Simulation summary

When spinel cadmium aluminum selenide is calculated with DFT (PBE), the lowest ω_opt(Γ) (< 0 if imaginary) is 71.50 cm⁻¹. Experimentally, unstrained Si3N4 (P63/m) has an electronic permittivity of 4. Experimentally, unstrained Si3N4 (β, P63/m) has a refractive index of 2.05 (at 589 nm, in the basal plane). We ran DFT (PBE) on β-silicon nitride (uniaxial [1-100] strain of +2.4%) and found that its lowest ω_opt(Γ) (< 0 if imaginary) is 177.1 cm⁻¹, its average high-frequency dielectric constant is 4.297 and its mean long-wavelength refractive index is 2.073. We ran PET-OMAD-S (machine-learned potential) on ZrTiN2 [P4/mmm] (-2.4% biaxial strain in the (001) plane, other dimensions held) and found that its lowest ω_opt(Γ) (< 0 if imaginary) is 223.2 cm⁻¹. When Al7Ni [I4/mmm] (+3.6% isotropic strain within the (001) plane) is calculated with DFT (r2SCAN), the lowest ω_opt(Γ) (< 0 if imaginary) is 57.11 cm⁻¹. We ran DFT (PBE) on SnZrBa2O6 [Fm-3m] and found that its lowest ω_opt(Γ) (< 0 if imaginary) is 41.55 cm⁻¹. When 1T-tantalum disulfide (uniaxial [1-100] strain of +1%) is calculated with PBE+D3(BJ), the lowest ω_opt(Γ) (< 0 if imaginary) is 224.8 cm⁻¹. In the lab, unstrained KHF2 (I4/mcm) shows a refractive index of 1.354 (single crystal, at 589 nm, in the basal plane). When α-KHF2 [I4/mcm] (-0.75% uniaxial strain along [100]) is calculated with DFT (PBE), the lowest ω_opt(Γ) (< 0 if imaginary) is 101.6 cm⁻¹, the average high-frequency dielectric constant is 1.876 and the mean long-wavelength refractive index is 1.370. We ran PET-MAD-S 1.6 (machine-learned potential) on MoSiC2 [P3m1] and found that its lowest ω_opt(Γ) (< 0 if imaginary) is 79.62 cm⁻¹. When ScCsPBr [R3m] is calculated with MACE-MPA-0 (machine-learned potential), the lowest ω_opt(Γ) (< 0 if imaginary) is 52.29 cm⁻¹. When GaAlBAs3 [P3m1] is calculated with SevenNet-0 (machine-learned potential), the lowest ω_opt(Γ) (< 0 if imaginary) is 60.44 cm⁻¹. When L12 NiAu3 (pressurized to 6 GPa) is calculated with PET-OMat-S (machine-learned potential), the lowest ω_opt(Γ) (< 0 if imaginary) is 89.18 cm⁻¹. We ran DFT (PBEsol) on Sr2H2ClBr [P4mm] and found that its lowest ω_opt(Γ) (< 0 if imaginary) is 90.71 cm⁻¹. When In3ScN4 [Pm-3m] is calculated with DFT (PBE), the lowest ω_opt(Γ) (< 0 if imaginary) is 115.2 cm⁻¹. When AuCuSn2 [P-3m1] is calculated with DFT (PBE), the lowest ω_opt(Γ) (< 0 if imaginary) is 77.38 cm⁻¹. When ScInO3 [P63/mmc] (pressurized to 3 GPa) is calculated with PET-OMAD-S+D3(BJ) (machine-learned potential), the lowest ω_opt(Γ) (< 0 if imaginary) is 70.19 cm⁻¹. We ran MACE-MPA-0 (machine-learned potential) on IrTi7Si8 [Pm] and found that its lowest ω_opt(Γ) (< 0 if imaginary) is 57.90 cm⁻¹. We ran DFT (PBEsol) on NiAs-type nickel(II) telluride [P63/mmc] (uniaxial [0001] strain of -1%) and found that its lowest ω_opt(Γ) (< 0 if imaginary) is 97.88 cm⁻¹. We ran PET-OMat-S (machine-learned potential) on NbVC [P2/m] and found that its lowest ω_opt(Γ) (< 0 if imaginary) is 177.0 cm⁻¹. We ran DFT (PBEsol) on GeHfO3 [Pm-3m] and found that its lowest ω_opt(Γ) (< 0 if imaginary) is -233.4 cm⁻¹, its average high-frequency dielectric constant is 8.249, its mean long-wavelength refractive index is 2.872 and its ne − no is 0.000. When CuNaAs [P63/mmc] is calculated with WC, the lowest ω_opt(Γ) (< 0 if imaginary) is 46.60 cm⁻¹. When ZnCdSSe [Pmm2] (uniaxial [001] strain of -1.6%) is calculated with PET-MAD-S 1.6 (machine-learned potential), the lowest ω_opt(Γ) (< 0 if imaginary) is 63.69 cm⁻¹. When HfSi4C5 [I-4] is calculated with GFN1-xTB (tight binding), the lowest ω_opt(Γ) (< 0 if imaginary) is 141.2 cm⁻¹. When gallium antimonide (+3% uniaxial deformation along [111], cell otherwise fixed) is calculated with DFT-LDA, the lowest ω_opt(Γ) (< 0 if imaginary) is 217.5 cm⁻¹. When GaInPSb [P3m1] (-2% isotropic strain within the (0001) plane) is calculated with DFT (PBE), the lowest ω_opt(Γ) (< 0 if imaginary) is 36.37 cm⁻¹.